First-principles data

Crystal, Symmetry, Case, expt., Method, Remark, Result
WMoO6, "P21, No. 4", -, -, DFT-r2SCAN, doubtful, directional harmonic mean hole mass ⟨1/mh*⟩⁻¹ 1.659 m_e
defect chalcopyrite zinc gallium selenide, -, "+3% biaxial strain in the (001) plane, other dimensions held", "unstrained ZnGa2Se4 (defect chalcopyrite, I-4): band gap = 2.2 eV (298 K, approximate)", HSE06@PBE, -, computed band gap Eg 1.99 eV
lithium hydride, "P63/mmc, No. 194", -, LiH (Fm-3m): volume = 8.16 Å³/atom (diffraction), DFT-PBE, -, V/N 9.3 Å^3/atom
GaCu2, "I4/mmm, No. 139", -, -, DFT-r2SCAN, -, crystal density 8.680 g/cm^3; mean nearest-neighbour distance 2.536 Å; lattice parameter along the a axis 3.050 Å; average distance from the Ga site to its 10 nearest neighbors 2.578 Å
CoPdCu, "P-3m1, No. 164", +1.5% biaxial strain in the (0001) plane, -, PW91, -, computed band gap Eg 0.00 eV
Bi3TiAl2O9, "P4/mmm, No. 123", -, -, DFT-PBE, -, computed band gap Eg 0.00 eV
LiNbS2, "P-3m1, No. 164", -, LiNbS2 (P63/mmc): volume = 15.49 Å³/atom (diffraction), DFT-PBEsol, -, V/N 15.7 Å^3/atom
InGaNAs, "P3m1, No. 156", -, -, DFT (LDA), doubtful, mean magnitude of the group velocity on the Fermi surface 4.667 10⁵ m/s
PbSnS2, "R-3m, No. 166", -, "PbSnS2 (teallite, Pnma): density = 6.36 g/cm³ (measured specific gravity)", DFT-PBEsol, -, lattice parameter along the a axis 4.116 Å; lattice parameter c 20.17 Å; crystal density 6.563 g/cm^3; mean nearest-neighbour distance 2.894 Å
Mg2Ni2Sn, "P4/mbm, No. 127", -, -, DFT-PBE, -, formation energy -0.20 eV/atom
CaMg2Sb2, "P-3m1, No. 164", +2.4% uniaxial strain along [1-100], -, DFT-PBE, doubtful, εs 18.0
MgCdZn2O4, "P1, No. 1", -, -, DFT-PBE, doubtful: it relaxed to a cell whose proportions differ from the given one's by over 8%, computed band gap Eg 0.91 eV